ordered Cd0.8Zn0.2Te (P1, #1) was studied in GGA-PBEsol, where its volume equals 32.9 Å³/atom.
Within optB88-vdW, β-zirconium nitride chloride is found to have a volume of 17.5 Å³/atom. Experimentally, it has a volume of 17.29 Å³/atom (diffraction).
Within rev-vdW-DF2, MnBi2Te4 (R-3m) is found to have a volume of 31.5 Å³/atom. Experiment gives it a volume of 31.69 Å³/atom (diffraction).
ordered LiTa0.5Nb0.5O3 (R3, #146) was studied in GGA-PBE, where its volume equals 10.9 Å³/atom.